Computed values

PBE run on BiFeO2S (P4mm), +4.5% uniaxial strain along [110] finished: largest spin moment on one atom = 3.431 μB, energy relative to the unstrained cell = 16.54 meV/atom, uniaxial stress, positive in tension = 7.007 GPa
HSE06@PBE run on trigonal ordered Hf0.5Zr0.5SSe (P-3m1, no. 164), ε = +3% along [1-100], all other strain components zero finished: calculated smallest direct gap = 1.600 eV
SevenNet-l3i5 (machine-learned potential) run on Co3Pt2Pd (P4/mmm), +1.6% uniaxial strain along [110] finished: volume = 14 Å³/atom
MACE-MPA-0 (machine-learned potential) run on orthorhombic ordered Ga0.2Al0.8As (Imm2, no. 44) finished: volume = 23 Å³/atom
r²SCAN run on cubic Al2RhOs (Fm-3m, no. 225) finished: volume = 13 Å³/atom
PBE run on orthorhombic MgSrF4 (Cmc2_1, no. 36) finished: calculated smallest direct gap = 6.765 eV
PBE run on tetragonal VTiO4 (P-42_1m, no. 113), biaxially strained by +1.5% in the (001) plane, cell otherwise fixed finished: density of states within about 0.4 eV of the Fermi level = 0.392 states/eV per atom, spin polarisation near the Fermi level = 93.91 %, largest spin moment on one atom = 0.953 μB, energy relative to the unstrained cell = 6.351 meV/atom, mean in-plane stress, positive in tension = 6.141 GPa
PBE+U run on KCrW2O8 (C2/m) finished: net magnetic moment = 0.2 μB/atom
PW91 run on cubic Sn2SrPbO6 (Fm-3m, no. 225) finished: volume = 14 Å³/atom
LDA run on orthorhombic WCrB2 (Amm2, no. 38), (100) biaxial strain, ε = +1.2% finished: volume = 9 Å³/atom
GFN1-xTB (tight binding) run on Ga6Al2NP7 (Pm) finished: shear modulus (Hill average) = 38.57 GPa, Young's modulus (Hill average) = 97.80 GPa, Poisson's ratio (Hill average) = 0.268, Vickers hardness (empirical estimate) = 5.824 GPa, longitudinal speed of sound in a polycrystal = 5.914 km/s, transverse speed of sound in a polycrystal = 3.330 km/s
GFN1-xTB (tight binding) run on 3R-MoS2, under +0.75% shear between [0001] and [11-20] (remark: doubtful: it relaxed to a cell whose proportions differ from the given one's by over 8%) finished: hole mass (harmonic mean over directions) = 0.991 m_e, energy relative to the unstrained cell = 0.031 meV/atom, shear stress = 0.070 GPa; vs measured: unstrained MoS2 (2H, P63/mmc): hole mass = 0.8 m_e (in the basal plane, 20 K, ARPES)